With WC, we obtain for Mg2SiTe4 (space group I-42m) a computed energy gap of 1.6 eV.
Calculations on V4Mo3 (space group I4/mmm) with WC yield a computed energy gap of 0.0 eV.
Calculations on BaAl2ZrO6 (space group R32) (P = 6 GPa) with LDA yield a computed energy gap of 3.0 eV.
With AM05, we obtain for HfZr2NbO8 (space group I4/mmm) a computed energy gap of 0.0 eV.
Calculations on NbCoSi (space group F-43m) with r²SCAN+rVV10 yield a computed energy gap of 1.1 eV.
With HSE12s, we obtain for PtNi4 (space group I4/mmm) a computed energy gap of 0.0 eV.
With r²SCANh, we obtain for ZnV2O2F8 (space group C2/m) (P = 1 GPa) a computed energy gap of 4.5 eV.
Calculations on tetragonal SrMoO4 (P = 16 GPa) with GGA-PBEsol yield a computed energy gap of 3.7 eV.
With DD-r²SCANH, we obtain for C16H6S6 (space group C2/c) a computed energy gap of 2.7 eV.
Calculations on ZnSnSSe (space group P6_3mc) (under biaxial strain of +1% in the (0001) plane) with HSE yield a computed energy gap of 1.3 eV.
With HSE06+D3, we obtain for C18H22N2O4 (space group P-1) a computed energy gap of 5.4 eV.
Calculations on Ag2CuIn2 (space group I4/mmm) with HISS yield a computed energy gap of 0.0 eV.
With r²SCAN, we obtain for Nb2InSn3 (space group Fdd2) a computed energy gap of 0.0 eV.
Calculations on CrZrN2 (space group C2/m) (spin spiral, turn angle 120°) with GGA-PBEsol yield a computed energy gap of 0.0 eV.
With GGA-PBEsol, we obtain for Sc4BiSe3 (space group P2/c) a computed energy gap of 0.0 eV.
With HSE, we obtain for Sc2VPO8 (space group I-4m2) a computed energy gap of 4.5 eV. In the lab, ScV0.5P0.5O4 (alloy, I41/amd) shows a band gap of 3.46 eV (295 K, diffuse reflectance).
With r²SCAN, we obtain for Nb7Co6 (space group R-3m) (+2% axial strain in the [1-100] direction) a computed energy gap of 0.0 eV.
Calculations on C12H10P2Te2 (space group P1) (P = 6 GPa) with HSE06+D3(BJ) yield a computed energy gap of 0.8 eV.
Calculations on C2H12B2N2 (space group P2_1/c) with PBEsol+D3(BJ) yield a computed energy gap of 6.1 eV.
Calculations on ZrPdAuIn (space group F-43m) with WC yield a computed energy gap of 0.0 eV.
With GGA-PBEsol, we obtain for LuMnOTe2 (space group C2/m) a computed energy gap of 0.0 eV.
With HSE, we obtain for HfFeRhIn (space group F-43m) (remark: doubtful) a computed energy gap of 0.6 eV.
Calculations on Ga3AlSb4 (space group Cm) with GGA-PBEsol (remark: doubtful: the gap is so narrow that the bands may be crossed or inverted) yield a computed energy gap of 0.1 eV.
With HISS+SOC, we obtain for Mg2AgF5 (space group Cmcm) (under biaxial strain of +2% in the (001) plane) a computed energy gap of 5.3 eV.
Calculations on isoferroplatinum (FePt3) with PBEsol+SOC (remark: not the ground state) yield a computed energy gap of 0.0 eV.
With HSE, we obtain for Sr2MnWO6 (space group P2_1/c) (under biaxial strain of +0.8% in the (100) plane) (remark: not the ground state) a computed energy gap of 2.6 eV.
Calculations on ordered CaSn0.5Ge0.5O3 (space group I4/m) with optB88-vdW yield a computed energy gap of 1.6 eV.
With GGA-PBEsol, we obtain for Li4UO5 (space group I4/m) a computed energy gap of 2.1 eV.
With mBJ, we obtain for Rb2KAg3Sb2 (space group R-3m) a computed energy gap of 1.9 eV.
Calculations on Cu3InSb2 (space group Cmcm) with MS-B86bl yield a computed energy gap of 0.0 eV.
Calculations on NiTiO3 (space group R32) (-4.5% biaxial strain in the (0001) plane) with GGA-PBEsol (remark: not the ground state; doubtful: the gap is so narrow that the bands may be crossed or inverted) yield a computed energy gap of 0.1 eV.
With GGA-PBEsol, we obtain for Nb3Mn5Co3Zn (space group P3m1) (-0.75% axial strain in the [0001] direction) a computed energy gap of 0.0 eV.